Computed values

compound & symmetry & system & theory & remark & volume [Å³/atom] & experimental value \\
\hline
Ti3C2Ge & P63/mmc & +1.6% biaxial strain in the (0001) plane & r2SCAN+SOC & - & 12.6 & - \\
Cl1 K1 N2 Na1 & C2/m, no. 12 & - & DFT-PBEsol & - & 19.7 & - \\
beta-divanadium pentoxide & - & - & HSE06+D3(BJ) & - & 11.1 & V2O5 (Pmmn): volume 12.91 Å³/atom (diffraction) \\
Au1 In4 Sb5 & I4̄, no. 82 & - & DFT-HSE06 & - & 33.7 & - \\
As2 Bi1 H3 Sr3 Zn3 & R3, no. 146 & at 10 gigapascals & PBEsol+U & - & 16.4 & - \\
LaYMn2Os2P4 & C222 & - & vdW-DF3-opt2 & - & 15.8 & - \\
Br3 Cd1 & C2, no. 5 & - & DFT-r2SCAN & doubtful: it relaxed to a cell whose proportions differ from the given one's by over 8% & 35.6 & - \\
ditantalum pentoxide (Ta₂O₅) & Cmmm, no. 65 & biaxial ε_∥ = -1%, (001) plane & DFT (LDA) & - & 13.2 & unstrained Ta2O5 (Pmmm): volume 12.73 Å³/atom (diffraction) \\
F1 O3 Se1 Y1 & P2₁/m, no. 11 & uniaxial strain ε = -1.5% along [100] & PET-MAD-S 1.6 (machine-learned potential) & - & 16.6 & - \\
Ta3VSn4 & Amm2 & - & DFT-r2SCAN & - & 21.7 & - \\
Mg1 O6 S2 & R3, no. 146 & - & optB88-vdW & - & 13.3 & - \\
Cs4BaSr3Bi4 & I-42m & +1.6% biaxial strain in the (001) plane & DFT-PBEsol & - & 50.3 & - \\
elemental sulfur (S) & Cmcm, no. 63 & at 4 gigapascals & rVV10 & - & 21.0 & S (Fddd) at ambient pressure: volume 25.32 Å³/atom (diffraction) \\
Ge1 Na2 Se4 Zn1 & Pc, no. 7 & - & DFT-PBEsol & - & 25.2 & - \\
ordered PbS₀.₆Se₀.₄ & R3̄m, no. 166 & uniaxial strain ε = -3% along [0001] & DFT-r2SCAN & - & 27.5 & - \\
SrCaZnAs2 & Cmc21 & - & r2SCAN+D3(BJ)-ATM & - & 24.6 & - \\
ordered InSi₀.₅Ge₀.₅O₃ & P31m, no. 157 & - & DFT-r2SCAN & - & 14.1 & - \\
VIr & Pm-3m & - & DFT-HSE06 & - & 14.1 & VIr (P4/mmm): volume 14.00 Å³/atom (diffraction) \\
Zr2TaSiC4 & P3m1 & -1.5% biaxial strain in the (11-20) plane & DFT-r2SCAN & - & 14.1 & - \\
Au3 Ba1 Si1 & R3m, no. 160 & - & DFT-r2SCAN & - & 23.3 & - \\
PtCuAl2 & I-4m2 & - & MS-PBEl & - & 13.7 & - \\
Mo2 Ta1 W2 & I4/mmm, no. 139 & - & EAM (force field) & - & 16.2 & - \\
Ru4NiPdAl4 & Amm2 & - & MACE-MPA-0 (machine-learned potential) & - & 13.5 & - \\
Co3 Ni2 Pt3 & Fmmm, no. 69 & - & DFT-r2SCAN & - & 12.8 & - \\
ordered HgGe₀.₅Si₀.₅Bi₂ & I4̄, no. 82 & - & DFT-HSE06 & - & 34.3 & - \\
Al1 Ga4 In2 P7 & Imm2, no. 44 & uniaxial strain ε = -2% along [100] & GFN1-xTB (tight binding) & - & 22.9 & - \\
I1 Li1 Mg1 Te1 & R3m, no. 160 & - & PET-OMat-S+D3(BJ) (machine-learned potential) & - & 32.2 & - \\
Al2BAs2Sb & Imm2 & - & revTPSS & - & 21.4 & - \\
Bi1 Hg1 Na1 Sr1 & F4̄3m, no. 216 & - & DFT-PBEsol & - & 29.5 & - \\
VTeSe & P2/m & - & r2SCAN+D3(BJ) & - & 23.2 & - \\
Cd1 Cr1 Sn1 & P4/nmm, no. 129 & - & rVV10 & - & 21.5 & - \\
Cd1 Pb1 S1 Te1 & R3m, no. 160 & - & DFT-HSE06 & - & 33.5 & - \\